Calculated properties

crystal  space group  case  expt.  functional  remark  result
TiPBr  -  ultrathin sheet, +1.5% uniaxial strain in its plane, at right angles to a shortest lattice vector  -  DFT-PBEsol  -  transverse strain in the plane -0.201 %
Li3Ag2F5  Immm  -1.6% biaxial strain in the (001) plane  -  PBEsol+D3(BJ)  -  hole mass (harmonic mean over directions) 2.117 m_e
PbSc2TiO6  R32  -  -  DFT (r2SCAN)  -  hole mass (harmonic mean over directions) 4.896 m_e
Pb2FeNbO6  P4/mmm  -0.5% biaxial strain in the (100) plane  -  DFT-PBE  -  net magnetic moment 0.40 μB per atom
Cr3Ge  Pm-3n  -  -  DFT-PBEsol  -  volume 11.6 Å³ per atom
CrBr3  -  sheet, +1.5% biaxial strain in its plane  -  hybrid DFT (HSE06)  -  calculated band gap 2.89 eV
B4N3P  Pmm2  -  -  PET-MAD-S 1.6 (machine-learned potential)  -  elastic Debye temperature 1498 K
Si4GeC3  P-43m  -  -  DFT-PBEsol  -  volume 12.7 Å³ per atom
Dy2NdFe9Al6  P6/mmm  -  -  DFT-PBE  -  lattice constant a 8.928 Å; lattice constant c 4.077 Å
ScNbO4  P-4m2  -  -  DFT (LDA)  -  hole mass (harmonic mean over directions) 1.238 m_e
ordered Ba0.5Sr0.5HfO3  Fm-3m  -  -  DFT (r2SCAN)  doubtful: it includes the strain energy of another functional's geometry  energy relative to the P4/mmm order with 33% unlike pairs 3.789 meV/atom
ordered As2S2Te0.5Se0.5  Imm2  -  -  HSE06@PBE  -  calculated smallest direct gap 2.249 eV
LaYGeI2  -  ultrathin sheet, -0.75% biaxial strain in its plane  -  DFT (r2SCAN)  -  mean electron effective mass 0.28 electron masses
InAlGe  P63/mmc  at 6 GPa  -  DFT-PBEsol  -  volume 18.8 Å³ per atom
fcc Co  -  -  volume = 11.13 Å³/atom (291 K, diffraction)  DFT (r2SCAN)  -  volume 10.9 Å³ per atom
BiNbC2  P63mc  -  -  r²SCAN+D3(BJ)  -  calculated band gap 0.56 eV
inverse perovskite Ti3InN  -  +1.5% uniaxial strain along [110]  -  DFT-PBEsol  -  calculated band gap 0.00 eV
ordered Cd0.5Zn0.5Se0.5Te0.5  Pmm2  -  -  PBE0  -  calculated band gap 1.99 eV
AgGaO2  R3m  -  -  revPBE+D3(BJ)  doubtful: it includes the strain energy of another functional's geometry  energy relative to the I-42d structure -46.91 meV/atom
Cd2SSe  I212121  -2% biaxial strain in the (001) plane  -  DFT (r2SCAN)  -  volume 26.8 Å³ per atom
SrNi2Ge2  I4/mmm  -  -  WC  -  volume 17.4 Å³ per atom
Pb3ZrTi2O9  Pmm2  -  -  DFT-PBE  -  formation energy -2.39 eV per atom
Pt7NiGe4Si4  Pm  -  -  DFT-PBE  -  density of states within about 0.4 eV of the Fermi level 0.291 states/eV per atom
SbAs7  Pm  +0.5% biaxial strain in the (100) plane  -  PBE+D3(BJ)  -  longest distance from Sb to its first shell of neighbours 2.697 Å; strain normal to the (100) plane -0.460 %